Computed values

Formula	Symmetry	Method	Remark	Calculated band gap [eV]	experiment
Rb3H2I3	P-1	HSE06 hybrid DFT	-	4.83	-
Sn₃SrSe₄	No. 6	HSE06 hybrid DFT	-	0.89	-
Pa₄RaO₁₀	No. 139	r2SCAN meta-GGA	-	0.00	-
ZnLi₄SeO₆	No. 5	HSE06 hybrid DFT	-	4.20	-
Y₄Te₇	No. 111	HSE06 hybrid DFT	-	0.00	-
Ca₂BN₂F	No. 62	r2SCAN meta-GGA	-	3.44	-
Sc11Rh4Al9	Cmmm	r2SCAN meta-GGA	-	0.00	-
GaIrOsHf	No. 216	HSE06 hybrid DFT	-	0.51	-
NiLi₂F₄	No. 74	HSE06 hybrid DFT	-	6.35	-
Cu₂TlIBr₂	No. 11	HSE06 hybrid DFT	-	3.14	-
ZrBaSeS₂	No. 123	HSE06 hybrid DFT	-	1.03	-
Rb2HgCdBr6	C2/m	HSE06 hybrid DFT	-	1.75	-
C₂₄H₂₆N₆O₄	No. 2	HSE06 hybrid DFT	-	4.02	-
MoSr₃N₄	No. 61	HSE06 hybrid DFT	-	3.26	-
PtRb₂Cl₄F₂	No. 139	HSE06 hybrid DFT	-	3.22	-
Bi₄TiHf	No. 97	r2SCAN+rVV10	-	0.00	-
CrBiO₃	No. 167	HSE06 hybrid DFT	-	2.65	CrBiO3 (monoclinic distorted perovskite, C2/c): band gap 1.4 eV (powder, soft X-ray emission and absorption)
AlInSr	No. 46	r2SCAN meta-GGA	-	0.00	-
K2AmTe3O12	R-3m	r2SCAN meta-GGA	-	1.24	-
PuEr₂Cs₃S₆	No. 12	r2SCAN+rVV10	4f levels left out	0.98	-
C₉H₁₃CuIN₉S₃	No. 2	r2SCAN+rVV10	-	1.44	-
Cu₂TmGdO₄	No. 164	HSE06 hybrid DFT	4f levels left out	3.95	-
CoCu₄S₄	No. 121	HSE06 hybrid DFT	-	0.13	-
Ru₂V₃Nb	No. 65	r2SCAN meta-GGA	-	0.00	-
FeNiIr2	C2/m	HSE06 hybrid DFT	-	0.00	-
C7H5LaO7S	P-1	HSE06 hybrid DFT	-	4.25	-
Pt₅As	No. 12	r2SCAN meta-GGA	-	0.00	-
V₃TiLi₂O₈	No. 166	HSE06 hybrid DFT	-	0.65	-
Bi₂NiFeHf₂	No. 122	HSE06 hybrid DFT	-	0.95	-
MoVHf	No. 74	r2SCAN meta-GGA	-	0.00	-
Ta₂Sr₄O₉	No. 165	HSE06 hybrid DFT	-	5.78	Ta2Sr4O9 (cubic): band gap 4.81 eV (powder)
Li₃TeSe₃Cl	No. 160	HSE06 hybrid DFT	-	2.57	-